Computed values

Q: What does PBEsol give for the D023 Al3Zr (1 0 0) surface [I4/mmm, No. 139] (10.0 Å slab)?
A: The γ_surf is 1.86 J m-2.

Q: What does PBEsol give for the NiPtSi2 (1 1 0) surface [P4mm, No. 99] (4.6 Å slab)?
A: The work function Φ is 5.01 eV.

Q: What does AM05 give for a N_O center (site 2 of 6) in ordered Hf0.75Zr0.25O2 [Pmm2, No. 25] (1 in every 16 substituted)?
A: The total spin moment ms of the cell is 1 μB and the highest spin moment of any atom is 0.424 μB.

Task: estimate the HSE06@PBE result for HfGe2SiO8 [P2/m, No. 10].
Answer: calculated energy gap 3.79 eV

Q: What does r2SCAN give for a neutral V_Cr center (site 3 of 4) in ordered Cr2S1.5Se1.5 [R3, No. 146] (30-atom host supercell) (remark: doubtful)?
A: The total spin moment ms of the cell is 0.281 μB and the highest spin moment of any atom is 3.006 μB.

Task: estimate the LDA result for the (11-20) surface of BeGePAs [R3m] (7.6 Å film).
Answer: E_vac − E_VBM 5.32 eV

Q: What does PBE give for the (100) surface of Sn2Ge3 [C2/m] (6.2 Å film, hydrogen-capped)?
A: The E_vac − E_VBM is 4.80 eV.

Q: What does PBEsol give for a P_O center (site 1 of 2) in AlGaO3 [R32, No. 155] (1 in every 24 substituted)?
A: The cell length a is 4.987 angstrom, the lattice constant c is 13.34 angstrom, the ⟨d⟩ from the doped site to its 4 NNs is 2.227 angstrom and the change in average atomic volume is 4.591 %.

Task: estimate the SevenNet-0 (machine-learned potential) result for the hcp Na (0001) surface (12.4 Å slab).
Answer: γ_surf 0.10 J m-2
Measurements on Na (Im-3m) find a mean surface energy of 0.234 J/m² (estimated from the liquid's surface energy at the melting point).

Q: What does PBEsol give for the (001) surface of Ga2PAs [C2/m] (13.4 Å film)?
A: The avg. NN distance rNN is 2.382 angstrom, the z_max − z_min of the slab's atomic positions is 10.95 angstrom and the shortest interatomic distance is 2.330 angstrom.

Q: What does PBE give for the NiCoGeSi (0 1 0) surface [Pmc2_1, No. 26] (11.8 Å slab)?
A: The avg. NN distance rNN is 2.290 angstrom, the z_max − z_min of the slab's atomic positions is 10.46 angstrom and the shortest interatomic distance is 2.240 angstrom.

Task: estimate the GFN1-xTB (tight binding) result for a N_C center (site 2 of 2) in 4H-GeC (6.25% N-doped, under -2% (0001) epitaxial strain).
Answer: calculated widest band gap in the vicinity of the Fermi level 1.412 eV and calculated HOMO-LUMO gap 0.000 eV